Computed values

yttrium ruthenium aluminum oxide Y<sub>2</sub>RuAlO<sub>6</sub> (space group Fm-3m, No. 225) by PBEsol (remark: doubtful: it includes the strain energy of another functional's geometry) → formation energy -2.58 eV/atom
MgGePBi (space group R3m, No. 160), external pressure of 4 GPa by revPBE (remark: doubtful) → density of states within about 0.2 eV of the Fermi level 0.333 states/eV per atom
ilmenite-type ZnMnO<sub>3</sub> by PBE+U → largest spin moment on one atom 3.170 μB
ordered W<sub>0.375</sub>Mo<sub>0.625</sub>N (space group P-6m2, No. 187) by r2SCAN+rVV10 → density of states within about 0.4 eV of the Fermi level 0.364 states/eV per atom
scandium aluminum oxide ScAlO<sub>3</sub> (space group Cm, No. 8) by SevenNet-l3i5+D3(BJ) (machine-learned potential) (remark: without LO-TO splitting) → highest zone-center phonon 758 cm-1
ordered Sn<sub>0.25</sub>Ge<sub>0.25</sub>Si<sub>0.5</sub>O<sub>2</sub> (space group Pm, No. 6), external pressure of 7.5 GPa by PBE → calculated band gap 2.40 eV
hexagonal GaS, uniaxial strain ε = +0.75% along [1-100] by HSE06@PBE → calculated smallest direct gap 2.480 eV [experimental value: unstrained GaS (hexagonal, P63/mmc): smallest direct gap = 3.05 eV]
GdGa3O6 (space group Cm), +3.6% biaxial strain in the (001) plane, other dimensions held by MACE-MPA-0+D3(BJ) (machine-learned potential) → energy relative to the unstrained cell 27.11 meV/atom, mean in-plane stress, positive in tension 9.198 GPa
β-NaS (space group P6<sub>3</sub>/mmc, No. 194), ε<sub>biax</sub> = +1% in the (0001) plane by GW (G0W0 from PBE) → calculated smallest direct gap 3.007 eV
ZrC (space group P63mc) by RPBE (remark: doubtful) → density of states within about 0.2 eV of the Fermi level 0.067 states/eV per atom
Al4NPAs2 (space group Cm), +1.5% biaxial strain in the (001) plane by PBEsol → volume 18.8 Å³/atom
silver aluminum oxide AgAlO<sub>2</sub> (space group P6<sub>3</sub>/mmc, No. 194), ε<sub>biax</sub> = +1% in the (0001) plane by PBEsol (remark: without LO-TO splitting) → highest zone-center phonon 769 cm-1 [experimental value: unstrained AgAlO2 (3-layer polytype, R-3m): highest zone-centre phonon = 711 cm⁻¹ (powder, Raman)]